When Ta2Bi2CaO9 (Cmc21) is measured, the volume is 13.21 Å³/atom (diffraction). HSE predicts that Ta2Bi2CaO9 (space group Cmc21, no. 36) has a mean atomic volume of 13.5 Å^3/atom.

r²SCAN gives Pb6GeO8 (space group P63mc, no. 186) a mean atomic volume of 21.1 Å^3/atom.

r²SCAN+rVV10 gives SnSCNF (space group Pnma, no. 62) a mean atomic volume of 19.4 Å^3/atom.

r²SCAN0 gives Hf7Sn8NbF48 (space group I4/mmm) a mean atomic volume of 20.9 Å^3/atom.

r²SCAN predicts that RhY2Si (space group Amm2, no. 38) has a mean atomic volume of 21.9 Å^3/atom.

HSE predicts that BiAlCdTe (space group R3m, no. 160) has a mean atomic volume of 33.5 Å^3/atom.

r²SCAN+D4 predicts that BiGeTe3 (space group R-3, no. 148) has a mean atomic volume of 34.4 Å^3/atom.

r²SCANh gives InBi6La17O36 (space group P1, no. 1) a mean atomic volume of 17.9 Å^3/atom.